DFT results

When cubic KTaO3 (+2% strain along [111], no Poisson relaxation) is calculated with PBEsol (remark: without LO-TO splitting), the maximum zone-center phonon frequency (no LO-TO splitting) is 515 cm-1. Experiment gives unstrained KTaO3 (Pm-3m) a highest zone-centre phonon of 546 cm⁻¹ (single crystal, 300 K, hyper-Raman scattering).